First-principles data

Task: estimate the PET-OMat-S (machine-learned potential) result for As2NbP2W (#8) (remark: without LO-TO splitting).
Answer: highest zone-center phonon 357 cm-1

Q: What does PBEsol give for AlInN2 (#156) (biaxial ε∥ = +0.5%, (0001) plane) (remark: without LO-TO splitting)?
A: The highest zone-center phonon is 702 cm-1.

Task: estimate the AM05 result for CuAu-type As2GaIn (remark: without LO-TO splitting).
Answer: highest zone-center phonon 235 cm-1

Task: estimate the SevenNet-l3i5 (machine-learned potential) result for PbSb2O6 (R3) (remark: without LO-TO splitting).
Answer: highest zone-center phonon 657 cm-1

Task: estimate the PET-OMAD-S (machine-learned potential) result for Au4BN2Cl (P4/mmm) (remark: without LO-TO splitting).
Answer: highest zone-center phonon 1437 cm-1

Task: estimate the PBE+D3(BJ) result for Ga2SeTe (#164) ([0001] axis strained uniaxially by -1.2%) (remark: without LO-TO splitting).
Answer: highest zone-center phonon 295 cm-1

Q: What does LDA give for zinc-blende SiGe (F-43m) (remark: without LO-TO splitting)?
A: The highest zone-center phonon is 409 cm-1.
Measurements on Si0.5Ge0.5 (diamond-type random alloy, Fd-3m) find a highest zone-centre phonon of 490 cm⁻¹ (film, 300 K, Raman scattering).

Q: What does r²SCAN give for PtIn2 (Fm-3m) (remark: without LO-TO splitting)?
A: The highest zone-center phonon is 137 cm-1.